{"compound": "MgCdHfS4", "space_group": "No. 74", "system": "(101) facet", "method": "r²SCAN+rVV10", "valence band maximum below the vacuum level [eV]": 5.44}
{"compound": "MgZn2Be2Te5", "space_group": "No. 5", "method": "DFT (r2SCAN)", "formation energy per atom [eV per atom]": -0.60}
{"compound": "chromium(III) tantalate (CrTaO4)", "space_group": "No. 109", "method": "hybrid DFT (HSE06)", "theoretical energy gap [eV]": 4.00, "measured": "CrTaO4 (alloy, P42/mnm): band gap = 2.82 eV (UV-vis diffuse reflectance)"}
{"compound": "NiAsSe", "space_group": "No. 31", "method": "r²SCAN+rVV10", "bulk modulus B0 [GPa]": 116}
{"compound": "Bi4Sb3Br21", "space_group": "No. 148", "system": "Pb_Bi defect", "method": "r²SCAN+rVV10, against HSE06's band edges", "acceptor transition level of the dopant relative to the valence-band maximum [eV]": 0.87, "depth ΔE of the deepest defect level from the closer of Ec and Ev [eV]": 0.87}
{"compound": "Hg2CdZnS4", "space_group": "I-42m", "method": "DFT (r2SCAN)", "ε_elec from r2SCAN": 7.25}
{"compound": "Zn3Ga4Al3Ge3N13", "space_group": "No. 173", "method": "DFT (r2SCAN)", "G-modulus [GPa]": 110, "E [GPa]": 277}
{"compound": "SnOF2", "space_group": "Pnma", "method": "hybrid DFT (HSE06)", "theoretical minimum direct band gap [eV]": 4.33}
{"compound": "luzonite-type In0.75Ga0.25As", "space_group": "No. 215", "method": "DD-r²SCANH with spin-orbit coupling", "theoretical energy gap [eV]": 0.47, "measured": "In0.75Ga0.25As (alloy, F-43m): band gap = 0.57 eV (13 K, photoluminescence)"}
{"compound": "BaAg2SiSe4", "space_group": "Ama2", "method": "r²SCAN+rVV10", "bulk modulus B0 [GPa]": 44}
{"compound": "GdBi15O16(SO3)8", "space_group": "No. 1", "system": "(01-2) facet", "method": "DFT (r2SCAN)", "surface energy σ [J m⁻²]": 0.49}
{"compound": "CuAu", "space_group": "No. 65", "method": "DFT (r2SCAN)", "volume [Å3/atom]": 14.5, "measured": "CuAu (P4/mmm): volume = 14.39 Å³/atom (diffraction)"}
{"compound": "Ti4C3N", "space_group": "No. 139", "method": "DFT (r2SCAN)", "volume [Å3/atom]": 9.9}
{"compound": "ordered In0.875Al0.125As", "space_group": "No. 216", "system": "(331) facet", "method": "r²SCAN+rVV10", "remark": "may be polar", "surface energy σ [J m⁻²]": 0.88}
{"compound": "Li2CaAl2O2N2", "space_group": "No. 84", "method": "hybrid DFT (HSE06)", "theoretical minimum direct band gap [eV]": 5.17, "D_calc [g/cm3]": 2.93, "E_hull (compound itself excluded from the hull) [meV atom⁻¹]": 38}
{"compound": "La7Nb16N32", "space_group": "No. 8", "method": "DFT (r2SCAN)", "formation energy per atom [eV per atom]": -1.33}
{"compound": "Lu2MgHfO6", "space_group": "No. 14", "system": "(111) facet, against: GaAs", "method": "band alignment (HSE06, as a correction to r²SCAN)", "E_CBM − E_CBM(GaAs) at the HSE06 level [eV]": 2.71, "HSE06 valence band offset (hole barrier) from GaAs [eV]": 2.68, "limiting band-offset barrier for carriers from GaAs at the most stable face (HSE06) [eV]": 2.68}
{"compound": "GeV2MoO10", "space_group": "No. 2", "method": "r²SCAN+U", "formation energy per atom [eV per atom]": -2.08}
{"compound": "BaSr2O3", "space_group": "No. 164", "method": "DFT (r2SCAN)", "G-modulus [GPa]": 50, "E [GPa]": 126}
{"compound": "BNT (NaBiTi2O6)", "space_group": "No. 26", "method": "r²SCAN+U", "volume [Å3/atom]": 11.6}
{"compound": "AgSbO3", "space_group": "Pn-3", "method": "DFT (r2SCAN)", "formation energy per atom [eV per atom]": -1.10}
{"compound": "gallium sesquitelluride (Ga2Te3)", "space_group": "No. 9", "method": "hybrid DFT (HSE06)", "theoretical minimum direct band gap [eV]": 1.51, "theoretical Eg (with SOC) [eV]": 1.14, "measured": "Ga2Te3 (defect zincblende, F-43m): band gap = 1.35 eV"}
{"compound": "ZnGa11N12H", "space_group": "No. 157", "system": "NSP calculation", "method": "DFT (r2SCAN)", "D_calc [g/cm3]": 5.91, "cohesive energy per atom [eV per atom]": 4.24}
{"compound": "KSr2SmS4", "space_group": "No. 65", "method": "DFT (r2SCAN)", "remark": "4f moments left out", "total magnetic moment per atom [μ_B/atom]": 0.00}
{"compound": "Cs2Y3BO4N2", "space_group": "No. 166", "method": "r²SCAN0", "formation energy per atom [eV per atom]": -2.47}
{"compound": "FeGa", "space_group": "No. 191", "method": "DFT (r2SCAN)", "D_calc [g/cm3]": 6.98, "E_hull (compound itself excluded from the hull) [meV atom⁻¹]": -4, "cohesive energy per atom [eV per atom]": 3.87, "N(EF) [per eV per atom]": 0.22}
{"compound": "CaHfN2", "space_group": "P63/mmc", "system": "neutral N vacancy", "method": "DFT (r2SCAN)", "change in net spin moment caused by a single vacancy [μB]": 0.00}
{"compound": "Al7O9", "space_group": "No. 12", "system": "start: r²SCAN", "method": "G₀W₀@r²SCAN", "quasiparticle residue ZF at the Fermi surface in G₀W₀ starting from r2SCAN": 0.62, "G0W0 band narrowing at the Fermi level (r2SCAN starting point) [%]": -2, "occupied bandwidth from G₀W₀ on top of r²SCAN [eV]": 11.50}
{"compound": "NaMoSe2", "space_group": "P-1", "method": "HSE06+D3", "theoretical energy gap [eV]": 1.29}
{"compound": "stannite copper zinc tin selenide", "system": "H_i defect", "method": "the study of a defect (r²SCAN, against HSE06's band edges)", "ΔHf of the defect at EF = E_VBM + Eg/2 in its most favorable growth limit [eV]": 1.49}
{"compound": "AgAu2TaTe4", "space_group": "P3m1", "method": "r²SCAN+rVV10", "formation energy per atom [eV per atom]": -0.02}
{"compound": "Mg3CdV4F16", "space_group": "No. 44", "system": "(100) facet", "method": "r²SCAN+U", "valence band maximum below the vacuum level [eV]": 4.43}